According to r2SCAN+rVV10, orthorhombic Cl₂Cr (space group Pnnm) has a mean atomic volume of 22.1 Å³/atom. Measurements on Cl2Cr (Pnnm) find a volume of 22.88 Å³/atom (diffraction).

At the revPBE+D3 level, cubic Mg₂Si (space group Fm-3m) shows an a-axis length of 6.232 Å. When it is measured, a = 6.351 Å (β, cubic, precipitate phase in Al-Mg-Si alloys).

At the hybrid DFT (HSE06) level, Na2Ga2GeS6 (space group Fdd2) shows a calculated minimum direct energy gap of 3.86 eV. When it is measured, the band gap is 3.1 eV.

At the r2SCAN+D4 level, B1 CaSe shows an elastic tensor component C33 of 120 GPa, an elastic tensor component C44 of 29.9 GPa and an elastic tensor component C66 of 29.9 GPa.

According to PET-OMATPES (a learned potential that was trained on r2SCAN), at its own relaxed structure and not DFT's, MgO (space group Fm-3m) has a heat of formation of -2.97 eV/atom. Experiment gives MgO (Fm-3m) a formation enthalpy of -601.7 kJ/mol (periclase, 298 K, coarse crystals).

According to MACE-MPA-0 (a learned potential that was trained on PBE), at its own relaxed structure and not DFT's, orthorhombic ClLiO₄ (space group Pnma) has a heat of formation of -0.47 eV/atom. Measurements on it find a formation enthalpy of -381 kJ/mol, or -0.6581 eV/atom (298.15 K, evaluated thermochemical table).

At the RPBE level, cubic B₆Gd (space group Pm-3m) shows a m_spin(Gd) of 6.78 μB. As measured, B6Gd (Pm-3m) has an ordered moment of 6.9 μB (for Gd, neutron diffraction).

According to rVV10, hexagonal Ni₁₂P₇Yb₂ (space group P-6) has a m_spin(Ni) of 0.00 μB.

At the PBE+D3 level, cubic GdRh₂ (space group Fd-3m) shows a m_spin(Gd) of 6.99 μB.

At the revPBE level, rock-salt SrS (space group Fm-3m) shows an optical permittivity ε_opt of 4.50. When it is measured, the electronic permittivity is 4.36 (rock-salt).

According to DFT (PBE), SrAl2O4 (space group P21) has a heat of formation of -3.04 eV/atom. In the lab, it shows a formation enthalpy of -2338.9 kJ/mol (α, 298 K).

According to G0W0 from r2SCAN, cubic Cl₃CsSn (space group Pm-3m) (on the r2SCAN+rVV10 structure) has a calculated bandgap energy of 2.00 eV. As measured, it has a band gap of 2.83 eV (cubic perovskite, powder, 300 K, UV-visible diffuse reflectance).

At the DFT (PBE) level, vysotskite (PdS) (space group P4₂/m) shows a heat of formation of -0.38 eV/atom. As measured, PdS (P42/m) has a formation enthalpy of -75 kJ/mol.

According to B3LYP, BaSi2O5 (space group Pnma) has a heat of formation of -3.18 eV/atom. When it is measured, the formation enthalpy is -609 kcal/mol (298 K).

According to PBE+D3, Li2MoO4 (space group R-3) has a mean atomic volume of 13.4 Å³/atom. In the lab, it shows a volume of 13.49 Å³/atom (150 K, diffraction).

At the hybrid DFT (HSE06) level, orthorhombic Ba₅In₄S₇Te₄ (space group Imm2) shows a calculated bandgap energy of 2.09 eV. Experiment gives it a band gap of 2.13 eV (optical absorption edge).